DFT results

When InGa6P7 (indium gallium phosphide) (I-4m2) (-1% (110) biaxial strain) is calculated with HSE06 hybrid DFT, the computed band gap is 2.13 eV.

When ordered InSe0.75S0.25 (P3m1) is calculated with GW (G0W0 from PBE), the computed band gap is 1.07 eV.

When ordered SnS1.2Te0.8 (P3m1) (+0.8% (0001) biaxial strain) is calculated with HSE06+D3(BJ), the computed band gap is 0.00 eV.

In the lab, RbLaS2 (R-3m) shows an optical gap of 3.84 eV (at room temperature, from photoluminescence excitation spectra, on an Eu-doped single crystal). When RbLaS2 (P63/mmc) is calculated with HSE06 hybrid DFT, the computed band gap is 3.57 eV.

When In4PBi2Sb (I-4) is calculated with HSE06 hybrid DFT, the computed band gap is 0.00 eV.

When Cu3AgNb4O12 (P1) (at 5 GPa) is calculated with TASK, the computed band gap is 0.84 eV.

When Ga4In3N7 (gallium indium nitride) (R3m) is calculated with HSE06 hybrid DFT, the computed band gap is 1.69 eV.

When C6H4S4 (P2_1/c) (6 GPa) is calculated with HSE06+D3(BJ), the computed band gap is 1.56 eV.

When ordered Sr0.5Ca0.5N2 (C2) (8 GPa) is calculated with HSE06 hybrid DFT, the computed band gap is 0.00 eV.

When Sc4SiGeO10 (I-4m2) (+3% [110]/[001] shear strain) is calculated with RS-DDH, the computed band gap is 5.41 eV.

When C10H10Br2N2 (P-1) is calculated with HSE06+D3(BJ), the computed band gap is 2.27 eV.

We ran GLLB-SC on CsSrCO3F (P-6m2) (-1% (11-20) biaxial strain) and found that its computed band gap is 8.83 eV.